Simulation summary

1. Ba₃Al₂GeSi (C2/m): DFT-r2SCAN formation enthalpy -0.5 eV/atom
2. CdAlSbS (R3m): TASK electron effective mass m* 0.22 m0
3. NbRu5Al4 (P4/mmm): MS-B86bl theoretical band-gap energy 0.0 eV
4. Ag₂MnCl₄ (I-4): TASK electron effective mass m* 0.49 m0
5. Zr₂Ti₃Si₄ (P2₁/c): PET-OMAD-S (machine-learned potential) average volume per atom 16 A^3/atom
6. Mn₂IrRu₂PtAl₂ (P-4m2), lattice parameters set to Mn₂IrCo₂PtAl₂ values: DFT-r2SCAN elastic constant C13 211.5 GPa, elastic constant C33 398.6 GPa, elastic constant C44 175.2 GPa, maximum local spin moment 3.451 μ_B, νH 0.286, longitudinal sound speed in the polycrystalline material 6.159 km/s
7. MgIn₂SnAs₄ (Aem2): AM05 theoretical band-gap energy 0.0 eV
8. Cd₅S₄Se (I4/m), [001] axis strained uniaxially by -2%: DFT-HSE06 theoretical band-gap energy 0.9 eV
9. carbon bisulfide (P4₂/mnm), at a pressure of 4.5 GPa: HSE06+D3 (remark: without LO-TO splitting) maximum zone-center phonon frequency (no LO-TO splitting) 1553 cm-1 [observed: CS2 (Cmce) at ambient pressure: highest zone-centre phonon 1530 cm⁻¹ (ATR infrared)]
10. SrCu₂GeS₄ (P3₂21), [11-20] axis strained uniaxially by +1.5%: DFT-r2SCAN theoretical minimum direct energy gap 1.504 eV
11. CsRbSn₂O₃ (R-3m): DFT-r2SCAN average volume per atom 25 A^3/atom
12. Ta₂W₃ (I4/mmm): HSEsol DOS near EF (about ±0.2 eV) 0.451 states/eV per atom
13. C₃₀H₁₅IN₉ (P1): r2SCAN+D3(BJ) maximum local spin moment 0.092 μ_B
14. Zr₃Co₃Zn₂Hg (Amm2), Amm2 atomic arrangement with 33% mixed pairs: DFT-HSE06 magnetic moment per atom 0.4 μB per atom
15. Sn5Se2I6 (C2/m): r2SCAN+rVV10 electron effective mass m* 0.43 m0
16. K₂Cd (P6/mmm), lattice parameters set to K₂Ag values: DFT-HSE06 theoretical band-gap energy 0.0 eV